Simulation summary

HSE03 predicts that Ca6MgCd3Ga2 [I4mm] has a volume of 27.8 Å³/atom.

HSE06 gives BaVN3 [Cmcm] (at 4 GPa) a volume of 14.9 Å³/atom.

MACE-MPA-0 (machine-learned potential) predicts that ordered InP0.5Sb0.5 [R3m] has a volume of 31.2 Å³/atom.

PBEsol predicts that Si3Ge2Sn [I-4m2] (at 1 GPa) has a volume of 22.7 Å³/atom.

PBEsol gives AlPS4 [I-4] a volume of 21.9 Å³/atom. In experiments on AlPS4 (P222), the volume is 23.99 Å³/atom (diffraction).

HSE06 predicts that Ga2B2N3Sb [R3m] has a volume of 11.7 Å³/atom.

HSE06+D3 predicts that α-CF4 (at 2 GPa) (remark: doubtful: the pseudopotential, basis or grid may have caused an error) has a volume of 11.3 Å³/atom. When CF4 (C2/c) at ambient pressure is measured, the volume is 13.28 Å³/atom (diffraction).

PBEsol gives CuPt4 [I4/m] a volume of 14.4 Å³/atom.

r2SCAN predicts that Sr2ZnN2 [C2/m] has a volume of 19.1 Å³/atom. Experimentally, Sr2ZnN2 (I4/mmm) has a volume of 19.24 Å³/atom (diffraction).

PET-MAD-S 1.6 (machine-learned potential) gives CdHgTeSe [Cm] a volume of 32.2 Å³/atom.

r2SCAN+D3(BJ) gives antimonselite (Sb2Se3) ((010) plane strained biaxially by -3%) a volume of 26.5 Å³/atom. When unstrained Sb2Se3 (Pnma) is measured, the volume is 27.09 Å³/atom (diffraction).

optPBE-vdW gives ZrVSn [P4/nmm] a volume of 19.8 Å³/atom.